{"compound": "Ga5PAs4", "space_group": "R3m", "method": "DFT (LDA)", "direction-averaged hole mass mh (harmonic mean) [m₀]": 0.081}
{"compound": "TiSiN2O", "space_group": "Cc", "method": "DFT (PBE)", "θD from the mean sound velocity [K]": 556.8}
{"compound": "rock-salt tin(II) selenide", "space_group": "Fm-3m", "method": "DFT (r2SCAN)", "volumetric mass density [g/cm³]": 6.032, "average nearest-neighbor distance ⟨dNN⟩ [Å]": 3.008, "unit-cell parameter a [Å]": 6.015, "mean Sn-site bond distance (CN = 6) [Å]": 3.008, "experiment": "a = 6.02 Å (cF8); SnSe (orthorhombic distorted rock salt, Pnma): density 6.18 g/cm³ (300 K)"}
{"compound": "B2 CdGd", "system": "fixed CaCd cell", "method": "DFT (PBEsol)", "average nearest-neighbor distance ⟨dNN⟩ [Å]": 3.268, "mean Gd-site bond distance (CN = 8) [Å]": 3.268}
{"compound": "bismuth iodide", "system": "nanosheet", "method": "PET-OMAD-S (machine-learned potential)", "minimum optical phonon frequency ω_min at the Γ point (imaginary modes negative) [cm⁻¹]": 22.34}
{"compound": "MoSTe", "system": "nanosheet, biaxial strain ε∥ = -1.5%", "method": "DFT (PBEsol)", "remark": "without LO-TO splitting", "ω_max(Γ) [cm⁻¹]": 425}
{"compound": "Sc3Ga3WO12", "space_group": "R3", "system": "on the lattice of In3Ga3WO12", "method": "DFT (PBE)", "theoretical lowest direct band-gap energy E_dir [eV]": 3.420}
{"compound": "Sn2Cu2Ag3Pd", "space_group": "Pm", "system": "+1% (100) biaxial strain", "method": "DFT (PBEsol)", "unit-cell parameter a [Å]": 4.849, "b-axis length [Å]": 4.591, "lattice constant c [Å]": 5.921, "volumetric mass density [g/cm³]": 10.01, "average nearest-neighbor distance ⟨dNN⟩ [Å]": 2.749, "shortest bond length from Pd to its first coordination sphere [Å]": 2.691}
{"compound": "Fe3Sb", "space_group": "Pm-3m", "method": "DFT (PBEsol)", "bulk modulus B0 [GPa]": 130}
{"compound": "Na7AgB4O10", "space_group": "P1", "method": "HSE06@PBE", "theoretical energy band gap [eV]": 4.34}
{"compound": "KScSn2O6", "space_group": "Amm2", "system": "at 16 GPa", "method": "DFT (r2SCAN)", "V/N [Å^3/atom]": 12.1}
{"compound": "ZnCdO2", "space_group": "P3m1", "method": "HSE06+D3(BJ)", "theoretical lowest direct band-gap energy E_dir [eV]": 1.465}
{"compound": "thallous oxide", "system": "nanosheet, biaxial strain ε∥ = +1.5%", "method": "PBE+SOC", "strain energy [meV per atom]": 2.079, "mean in-plane 2D stress (positive = tensile) [N/m]": 0.562}
{"compound": "cubic perovskite LaAlO3", "method": "DFT (r2SCAN)", "V/N [Å^3/atom]": 10.9, "experiment": "volume 11.08 Å³/atom (diffraction)"}
{"compound": "Al2NP", "space_group": "P-6m2", "method": "hybrid DFT (HSE06)", "remark": "doubtful: the step to a band edge, which was taken from another method's bands, may not hold here", "theoretical energy band gap [eV]": 0.00}
{"compound": "Ge3Si", "space_group": "P-4m2", "method": "DFT (PBEsol)", "isotropic shear modulus μ (Hill approximation) [GPa]": 52.55, "Hill-averaged Young's modulus [GPa]": 127.9, "second-order elastic constant C11 [GPa]": 153.1, "second-order elastic constant C12 [GPa]": 23.98, "second-order elastic constant C13 [GPa]": 49.43}